First-principles data

orthorhombic manganese monouranate (Cmmm, no. 65) / r²SCAN+U / volume: 13 Å³/atom; vs lab value: MnUO4 (Imma): volume 13.06 Å³/atom (diffraction)
orthorhombic Pd2AgSe (Cmcm, no. 63) / r²SCAN / volume: 17 Å³/atom